When a (010) slab of TaCo [Cmcm] (4.1 Å film) is calculated with HSE06 hybrid DFT, the D(E) averaged from about 0.2 eV below to about 0.2 eV above E_F is 0.866 states/eV per atom.
We ran HSE12s on the (101) surface of Sr2Pd [I4/mcm] (5.1 Å film) and found that its computed band-gap energy is 0.00 eV.
We ran HSE06 hybrid DFT on the (010) surface of Pb3SSeTe [P21/m] (8.7 Å film) and found that its computed band-gap energy is 1.71 eV.
We ran r2SCAN meta-GGA on a (112̄0) slab of Ta₂Nb₂CN₃ [P3̄m1] (6.1 Å film) and found that its work function φ is 3.76 eV.
We ran r2SCAN meta-GGA on ZrCoSi [Pnma] and found that its formation energy is -0.82 eV per atom.
We ran r2SCAN meta-GGA on a film with its surfaces parallel to the (110) planes of ZrTiCoPd (about 8 Å thick (on the ordered crystal's own axes)) and found that its work function φ is 3.84 eV.
We ran DFT (PBEsol) on a (100) slab of trirutile-type NiTa₂O₆ (4.7 Å film) and found that its highest spin magnetic moment among all atomic sites is 1.526 μB.
When a (110) slab of In₂AsBi [I4̄2d] (6.9 Å film) is calculated with TASK, the VBM depth below vacuum is 4.52 eV.
We ran r2SCAN meta-GGA on an aluminum dopant on a germanium site (6-fold site) in Cs₂Ge₃Te₅ [C2/m] (1 in 9) and found that its lattice parameter a is 17.61 angstrom, its cell parameter along the b axis is 4.450 angstrom, its unit cell dimension c is 11.27 angstrom, its average nearest-neighbor distance at the 6-coordinate dopant site is 2.850 angstrom and its relative change in volume per atom is 0.382 %.
When a manganese dopant on a silicon site in hexagonal WSi₂ (1 in 18) is calculated with HSE12s (remark: doubtful: the cell isn't fully relaxed), the computed HOMO-LUMO gap is 0.000 eV, the M_tot per cell is 3.75 μB and the highest spin magnetic moment among all atomic sites is 4.152 μB.
We ran WC on a film with its surfaces parallel to the (100) planes of ZrAuCu (about 8 Å thick, with Ti for the outermost Au) and found that its work function φ is 3.08 eV.
We ran r2SCAN meta-GGA on Pb substituting for Mg (site 3 of 3) in Mg5Hf3 [P4/mmm] (1 in 20) and found that its lattice parameter a is 3.100 angstrom, its unit cell dimension c is 18.68 angstrom, its average nearest-neighbor distance at the 12-coordinate dopant site is 3.201 angstrom and its relative change in volume per atom is 0.485 %.
We ran HSE06 hybrid DFT on a bromine dopant on an oxygen site (site 1 of 2) in SiO₂ [P6₃22] (1 in 24) and found that its ΔE_sub is 5.96 eV.
We ran r2SCAN meta-GGA on a (010) slab of BeZnS₂ [Pmn2₁] (21.7 Å film) and found that its VBM depth below vacuum is 6.24 eV.
We ran r²SCAN+D3(BJ)-ATM on a (100) slab of BaCaCdSb₂ [Cmc2₁] (9.4 Å film) and found that its VBM depth below vacuum is 3.88 eV.
When an antimony dopant on an arsenic site (site 5 of 7) in In₇GaPAs₇ [P1] (1 in 14) is calculated with HSE06 hybrid DFT, the computed maximum gap around the Fermi energy is 0.560 eV and the computed HOMO-LUMO gap is 0.560 eV.
When ScAl₅N₆ [P31m] is calculated with r²SCAN+D3(BJ), the formation energy is -1.69 eV per atom.
We ran r2SCAN meta-GGA on Ag₂Ga₂TeSe₃ [P1] and found that its volumetric mass density is 5.734 g cm⁻³, its mean nearest-neighbor separation is 2.471 angstrom, its lattice parameter a is 7.182 angstrom, its cell parameter along the b axis is 7.377 angstrom, its unit cell dimension c is 8.332 angstrom and its average distance d_avg from Te to the 4 nearest atoms is 2.719 angstrom.
When Rb₂ZrCl₄Br₂ [C2/m] is calculated with HSE06 hybrid DFT, the computed maximum gap around the Fermi energy is 4.412 eV and the computed HOMO-LUMO gap is 4.412 eV. When Rb2ZrCl4Br2 (alloy, Fm-3m) is measured, the optical gap is 3.78 eV (optical band gap).
When La₄Ti₃O₁₂ [R3̄] is calculated with HSE06 hybrid DFT, the computed maximum gap around the Fermi energy is 4.649 eV and the computed HOMO-LUMO gap is 4.649 eV. In experiments on La4Ti3O12 (R-3), the band gap is 3.95 eV (powder, diffuse reflectance onset).
We ran HSE06 hybrid DFT on a neutral O vacancy in LaAg2O4 [C2/c] (28-atom cell) (remark: doubtful: the run may have ended in a false, metastable or unconverged electronic or spin state) and found that its D(E) averaged from about 0.4 eV below to about 0.4 eV above E_F is 0.199 states/eV per atom.
We ran DFT (PBEsol) on a (112̄0) slab of BaMgAsH [P3m1] (6.8 Å film) and found that its VBM depth below vacuum is 4.24 eV.
When a neutral arsenic-on-tantalum antisite (next to 4 As, 1 Nb, 4 P and 2 Ta) in Ta₂Nb₂As₅P₃ [Cm] (36-atom cell, from the pure elements) is calculated with DFT-LDA (remark: doubtful: it includes the strain energy of another functional's geometry), the E_f is 3.92 eV.
When a bromine dopant on a sulfur site (site 5 of 8) in TaNb₂WS₈ [R3m] (1 in 24) is calculated with r²SCAN+D3(BJ), the D(E) averaged from about 0.4 eV below to about 0.4 eV above E_F is 0.489 states/eV per atom.